Calculated properties

Mn3Ir3CrV (P-6m2) / HSE06 (remark: doubtful: a missing or small moment may come from starting with too little spin, or none) / volume: 12.2 Å³ per atom
ordered Mo0.75W0.25O2 (Pm-3m) / HISS / volume: 9.7 Å³ per atom
AuLaSb (P63mc) / MACE-MPA-0 (machine-learned potential) / volume: 27.7 Å³ per atom; vs lab value: AuLaSb (P63/mmc): volume = 26.13 Å³/atom (295 K, diffraction)
Sn3SeTe2 (C2/m) / PET-MAD-S 1.6 (machine-learned potential) / volume: 30.8 Å³ per atom
Ac4SeS3Cl4 (P-43m) / r2SCAN / volume: 29.9 Å³ per atom
Hf3ZrC4 (P4/mmm) / HSE06 / volume: 12.6 Å³ per atom
AlB4N5 (R3m), (0001) biaxial strain, ε = +1% / PET-OMat-S+D3(BJ) (machine-learned potential) / volume: 6.9 Å³ per atom
AuCaSr3 (Pm-3m) / vdW-DF-cx / volume: 42.9 Å³ per atom